compound	space group	system	functional	remark	result	lab value
Al3Ru4Ti	I4/mmm	ruthenium-site manganese, substituted fraction x = 1/16	DFT (PBEsol)	doubtful	substitution energy 0.71 eV	-
(001) NbTaGe surface	Pnma	t_film = 4.2 Å	BEEF-vdW	doubtful: it includes the strain energy of another functional's geometry	surface energy 2.17 J/m2	-
CaIrAl4Si2	P4/mmm	neutral Ir-on-Al antisite, 32-atom cell, from the pure elements	hybrid DFT (HSE06)	doubtful: it includes the strain energy of another functional's geometry	formation energy 0.16 eV	-
(0001) Ni3PtCo3 surface	P63/m	t_film = 8.2 Å	HSEsol	doubtful: it includes the strain energy of another functional's geometry	surface energy 1.64 J/m2	-
(001) Nb4Ta surface	I4/m	t_film = 8.2 Å	DFT (r2SCAN)	-	work function 3.56 eV	-
ZrAg2Rb2Se2Te2	C2	neutral selenium-on-silver antisite (site 2 of 2), supercell size: 36 atoms	DFT (r2SCAN)	-	mean outward shift of the defect site's first shell of neighbours 0.295 Å; largest shift of a host atom 0.429 Å	-
rock-salt HfN	-	-	DFT (PBEsol)	-	density of states within about 0.4 eV of the Fermi level 0.305 states/eV per atom; shear modulus (Hill average) 166.3 GPa; Young's modulus (Hill average) 417.9 GPa; elastic constant C11 630.0 GPa; elastic constant C12 113.5 GPa; elastic constant C44 123.0 GPa	shear modulus 202 GPa (cubic), Young's modulus 411 GPa (rock salt), C11 679 GPa (295 K, neutron scattering), C12 119 GPa (295 K, neutron scattering), C44 150 GPa (295 K, neutron scattering)
(110) Al2SrBa surface	Cmcm	t_film = 8.8 Å	hybrid DFT (HSE06)	-	work function 2.73 eV	-
In4Ni4CaNa	P-1	-	hybrid DFT (HSE06)	-	computed band gap 0.00 eV	-
Ag5Pd2	C2/c	-	PET-OMat-S (machine-learned potential)	without LO-TO splitting	highest zone-center phonon frequency 173 cm-1	-
(110) Rh2NbCa surface	P4/mmm	t_film = 8.9 Å	DFT (r2SCAN)	-	work function 3.58 eV	-
(100) In2CuAsTe2 surface	I-4m2	t_film = 6.5 Å	DFT (r2SCAN)	-	surface energy 0.50 J/m2	-